Computed values

Sr2UCu2S5 (C2/m, #12) was studied in r2SCAN, where its cell volume per atom equals 21.8 Å³/atom.
As measured, unstrained Cu2ZnSnSe4 (I-42m) has a volume of 22.93 Å³/atom (diffraction). kesterite Cu2ZnSnSe4 (uniaxial strain ε = -3% along [100]) was studied in PBEsol, where its cell volume per atom equals 22.6 Å³/atom.
MnRhCoGe (F-43m) (-2% uniaxial strain along [111]) was studied in PBEsol, where its cell volume per atom equals 12.4 Å³/atom.
Within PET-OMAD-S (machine-learned potential), InSiO3 (P-31m, #162) is found to have a cell volume per atom of 13.5 Å³/atom.
ordered Ta0.25Nb0.75C (P21/m, #11) (P = 3 GPa) was studied in r2SCAN, where its cell volume per atom equals 11.1 Å³/atom.
Zr2CrMnCo2 (Cmcm, #63) (+3% equibiaxial strain in (100)) was studied in PBEsol (remark: doubtful), where its cell volume per atom equals 14.3 Å³/atom.
Within MACE-MPA-0 (machine-learned potential), Pd3Sb2 (Ibam) is found to have a cell volume per atom of 19.4 Å³/atom.
Within PBEsol, Cs2NbBr2I4 (I4/mmm, #139) is found to have a cell volume per atom of 38.6 Å³/atom.
BaMgCu5P2 (P4/mmm, #123) was studied in MACE-MPA-0 (machine-learned potential), where its cell volume per atom equals 17.1 Å³/atom.
Within rev-vdW-DF2, AsSb5 (Cm, #8) (-0.8% equibiaxial strain in (001)) is found to have a cell volume per atom of 30.7 Å³/atom.
Within PET-OMAD-S (machine-learned potential), Sc4SbTe4 (C2/m, #12) is found to have a cell volume per atom of 26.7 Å³/atom.
In experiments on ZnIn2Se4 (I-4), the volume is 26.60 Å³/atom (diffraction). Within PBEsol, ZnIn2Se4 (P-42m, #111) is found to have a cell volume per atom of 26.6 Å³/atom.
InAl4NSb4 (R3m, #160) was studied in r2SCAN, where its cell volume per atom equals 26.6 Å³/atom.
Within PBEsol, CdZrN2 (I41/amd, #141) is found to have a cell volume per atom of 12.8 Å³/atom.
Within PBEsol, VMoNi8 (P4/m) is found to have a cell volume per atom of 11.0 Å³/atom.
ordered Sn0.5Ge0.5AlP2 (Amm2, #38) (Amm2-ordered, unlike-pair fraction 0%) was studied in PET-MAD-S 1.6 (machine-learned potential), where its cell volume per atom equals 21.3 Å³/atom.